crystal, space group, case, lab value, theory, remark, result
Cr₃Au₅ (221), "Cmmm, no. 65", -, -, r2SCAN+rVV10, -, E_vac − EF 4.82 eV
alacranite (As8S9), P2/c, (011) surface, -, r2SCAN+rVV10, -, surface energy σ 0.19 J m⁻²
La₆Mg₂₃Sb, "Fm3̄m, no. 225", -, -, r2SCAN, -, density 3.16 g cm⁻³; decomposition energy ΔEd (compound minus competing phases) -7 meV per atom; E_coh 2.41 eV per atom; DOS at the Fermi level 0.63 per eV per atom
Y2Ge2O7, P41212, -, "volume = 13.01 Å³/atom (295 K, diffraction)", r2SCAN, -, cell volume per atom 13.1 Å³ per atom
CaTi₂N₃ (011̄2), "P3̄m1, no. 164", slab: large, -, r2SCAN, -, DFT-r2SCAN adsorption energy of atomic fluorine -2.185 eV
Ni5Si3, P63/mcm, interstitial Br, -, r2SCAN, -, single-atom bromine binding energy in the host -3.65 eV; ΔV_rel(Br_i) 23.9 Å3; difference in total cell magnetic moment (with minus without one interstitial Br atom) 0.00 μB
Y₈MgSc₁₈N₂₇, "P3̄m1, no. 164", -, -, r2SCANh, -, total magnetic moment per atom 0.00 μB per atom
Ca₂Pt₇AlAs₃ (116), "I4̄m2, no. 119", -, -, RPBE, "on (116), next to As, Ca and Pt", RPBE energy barrier for O₂ dissociation from the molecularly adsorbed state 0.473 eV
K3Bi2I6Br3, P-3m1, -, -, r2SCAN+rVV10, -, total magnetic moment per atom 0.00 μB per atom
Ti₅CoSb₂, "I4/mcm, no. 140", -, -, r2SCAN, -, maximum atomic magnetic moment μ_max 0.88 μB; saturation magnetization 0.23 T; absolute value of the spin polarization at EF 1 %; FM stabilisation energy against the most favourable competing order 5 meV per magnetic atom
ScHf₂Sb (010), "Cmcm, no. 63", -, -, RPBE, -, RPBE ΔE_ads(*H) -0.06 eV
Y₃ScO₆, "R3̄, no. 148", -, -, HSE06, -, calculated minimum direct energy gap 6.23 eV; calculated band-gap energy (incl. SOC) 6.21 eV; density 4.83 g cm⁻³; decomposition energy ΔEd (compound minus competing phases) -5 meV per atom